DFT results

We ran MACE-MPA-0 (machine-learned potential) on silver aluminate (R-3m, no. 166) and found that its formation energy is -1.96 eV per atom.

When PtPdGeSi (P21/m) (+1% biaxial strain in the (100) plane) is calculated with CHGNet 0.3.0 (machine-learned potential), the volume is 16.3 Å³ per atom.

When Zr3O (R32, no. 155) is calculated with PBEsol, the volume is 17.7 Å³ per atom. In the lab, Zr3O (R-3c) shows a volume of 17.83 Å³/atom (diffraction).

We ran LDA on Mg3SeTe2 (Imm2, no. 44) and found that its volume is 29.7 Å³ per atom.

When CrBaF5 (P212121, no. 19) is calculated with PBE+U, the formation energy is -3.60 eV per atom.

We ran LDA on a sheet of Sb2SeTe2 (+2.4% biaxial strain in its plane) and found that its computed smallest direct gap is 0.769 eV.

We ran PBE on RbCs5Br6 (P2/m, no. 10) and found that its lattice constant a is 9.753 Å, its lattice constant b is 4.360 Å, its lattice constant c is 12.34 Å, its density is 4.101 g/cm³, its mean distance to the nearest neighbour is 3.745 Å and its β of the conventional cell is 108.4 °.

We ran HSE03 on calcite-type iron carbonate (FM ordering) and found that its largest spin moment on one atom is 3.530 μB. Experimentally, FeCO3 (calcite type, R-3c) has an ordered moment of 5 μB (for Fe, neutron diffraction).

We ran r2SCAN on L12 PtNi3 (remark: doubtful) and found that its mean Fermi velocity is 2.683 10⁵ m/s.

When PbSi6C7 (R3m, no. 160) is calculated with B3LYP, the computed band gap is 1.49 eV.

We ran r2SCAN on CuCaP (P63/mmc, no. 194) (uniaxial strain ∥ [0001]: -3%) and found that its lowest optical phonon at the zone centre (negative if imaginary) is 108.7 cm⁻¹.

We ran PBE on ScZn2CuSe4 (I-42m, no. 121) ((001) biaxial strain, ε = -2%) and found that its computed smallest direct gap is 1.540 eV.

We ran PBE on a sheet of W3S5Se (remark: doubtful) and found that its hole mass (harmonic mean over directions) is 0.409 m_e.

When ZnMn3F8 (P-42m, no. 111) (+2.4% [001] uniaxial strain, lateral dimensions fixed) is calculated with PBEsol, the net magnetic moment is 0.42 μB per atom.

When GeTiO3 (R-3) is calculated with rev-vdW-DF2, the computed band gap is 1.23 eV.

We ran LDA on ordered Ge0.125Si0.875 (P-43m, no. 215) (remark: without LO-TO splitting) and found that its highest zone-center phonon frequency is 503 cm⁻¹.

When SbSI (Pnma) (+2% biaxial strain in the (001) plane) is calculated with PBE+D3(BJ), the volume is 29.5 Å³ per atom. Experimentally, unstrained SbSI (Pnma) has a volume of 29.49 Å³/atom (diffraction).

When CrY2CaO6 (R-3, no. 148) (at 12 gigapascals) is calculated with LAK, the volume is 11.9 Å³ per atom.

When Ga3AlO6 (R3) is calculated with revPBE, the computed band gap is 2.76 eV. As measured, Al0.5Ga1.5O3 (alloy, monoclinic beta, C2/m) has a band gap of 5.15 eV (film, XPS energy loss onset).

When a sheet of Ga4Te2SeS (uniaxial Δa/a_0 = +2% at fixed transverse dimensions, with a the shortest lattice vector) is calculated with PBEsol (remark: doubtful), the electron affinity is 4.23 eV.

When ordered Ge0.9Si0.1 (R3m, no. 160) (uniaxial strain ∥ [11-20]: -2%) is calculated with LDA, the lattice constant a is 3.953 Å, the lattice constant c is 48.54 Å, the density is 5.237 g/cm³, the mean distance to the nearest neighbour is 2.401 Å, the shortest distance from Si to its first shell of neighbours is 2.380 Å and the longest distance from Si to its first shell of neighbours is 2.407 Å.

We ran PBEsol on Zn3Cd2SeTe4 (R3m, no. 160) (uniaxial strain ∥ [1-100]: -1.6%) and found that its volume is 29.0 Å³ per atom.

We ran RPBE+D3 on PbGeP2 (P3m1, no. 156) (remark: doubtful: the gap is so narrow that the bands may be inverted) and found that its mean electron effective mass is 0.12 electron masses.

We ran r2SCAN on NbPb2LaO6 (P4/mmm, no. 123) and found that its formation energy is -2.12 eV per atom.